Calculated properties

Crystal, Space group, System, observed, Functional, Calculated band gap [eV]
rock-salt CaTe, -, at 1.5 GPa, CaTe (Fm-3m) at ambient pressure: optical gap 4.1 eV, WC, 1.37
Rb3CsHFBr2, "Pm, monoclinic", -, -, DD-RSH-CAM, 6.64
ordered BaSe0.75Te0.25, "I4/mmm, tetragonal", -0.5% [110] uniaxial strain, -, PBE0, 3.30
Zn4BeSTe4, "I-4, tetragonal", -, -, rMGGAC, 3.07
KCsH2Br4, "I422, tetragonal", -, -, r2SCANh, 5.71
Ag3Nb, "P4/nmm, tetragonal", -, -, HSE06, 0.00
Ca4Ba2P2SbAs, "I4mm, tetragonal", -, -, HSE06, 2.31
V3Mo3Al2C4, P-3m1, on the lattice of Ta3Mo3Al2C4, -, HSE06, 0.00
Zn2CdMgSe4, "P-42m, tetragonal", -, -, evGW0@r2SCAN, 2.79
ordered W0.5Mo0.5Se2, "Cm, monoclinic", at 2 GPa, "W0.5Mo0.5Se2 (monolayer, P63/mmc): optical gap 1.57 eV (monolayer, 300 K, photoluminescence)", GLLB-SC, 1.29
Al3Ta, "Pm-3m, cubic", -, "Al3Ta (I4/mmm): band gap 0 eV (metallic, no gap)", HISS+SOC, 0.00
Ti3Ni2Zn3, P-62m, on the lattice of Ti3Ni2Au3, -, PBEsol+DMFT, 0.00
HfNbO4, I-4m2, at 16 GPa, -, HSE06, 0.00
B5PAsSb3, "R3m, rhombohedral", -, -, B3LYP, 1.82
monoclinic AlNbO4, C2/m, -, -, DD-RSH-CAM, 6.69
GaScYN3, "P3m1, trigonal", +1.5% [1-100] uniaxial strain, -, PBEsol, 0.73